Simulation summary

Within PET-OMat-S (machine-learned potential), Ni3Al2 (P4/mbm, #127) (6 GPa) is found to have a volume of 12 Å³ per atom.
V2Pt2Se7Te (P3m1, #156) (magnetic moments reversed on every other (10-10) plane) was studied in N12-SX, where its calculated band gap equals 0.0 eV.
Experiment gives unstrained Si (Cmcm) a smallest direct gap of 1.39 eV (powder, optical absorption edge). Within GLLB-SC, open-framework elemental silicon (Si24) (under uniaxial strain of +0.8% in the [001] direction) is found to have a calculated smallest direct gap of 1.024 eV.
Ba2CoLiN (P4/mmm, #123) (in the unit cell of Ba2CoAgN) was studied in PBEsol+DMFT, where its largest lasting moment of a d shell in the paramagnet equals 0.596 μB, its largest instantaneous moment of a d shell equals 1.615 μB and its mass enhancement of the quasiparticles equals 1.571.
nickel diselenide (Pbca, #61) (in the unit cell of PdSe2) was studied in DFT-PBEsol, where its density of states within about 0.4 eV of the Fermi level equals 0.743 states/eV per atom, its shear modulus (Hill average) equals 15.31 GPa, its Young's modulus (Hill average) equals 41.29 GPa, its Poisson's ratio (Hill average) equals 0.349, its longitudinal speed of sound in a polycrystal equals 3.263 km/s and its transverse speed of sound in a polycrystal equals 1.573 km/s.
CuAgAl2S3Te (P1, #1) (ordered P1 structure with 50% unlike-atom pairs) was studied in hybrid DFT (HSE06), where its volume equals 22 Å³ per atom.
ZrB2C (R-3m, #166) was studied in DFT (r2SCAN), where its formation energy equals -0.5 eV per atom.
Experiment gives unstrained FeCo2Ge (Fm-3m) a saturation moment per atom of 1.525 μB (polycrystal, magnetometry). Within DFT (r2SCAN), FeCo2Ge (P4/mmm, #123) ((001)-plane biaxial strain: -1.6%) is found to have a net magnetic moment of 1.4 μB per atom.
Sn2BiScSe2S3 (Cm, #8) was studied in hybrid DFT (HSE06), where its calculated band gap equals 0.7 eV.
NdYIn2Al4 (P4/mmm, #123) was studied in MACE-MPA-0 (machine-learned potential), where its elastic constant C44 equals 52.16 GPa, its Poisson's ratio (Hill average) equals 0.214, its longitudinal speed of sound in a polycrystal equals 4.718 km/s, its transverse speed of sound in a polycrystal equals 2.848 km/s and its elastic Debye temperature equals 334.8 K.
NbZr5N5 (C2/m) was studied in PET-OMAD-S (machine-learned potential) (remark: without LO-TO splitting), where its highest zone-center phonon frequency equals 528 cm⁻¹.
MgCd2ZnTe4 (Pmm2, #25) was studied in hybrid DFT (HSE06), where its calculated smallest direct gap equals 2.008 eV.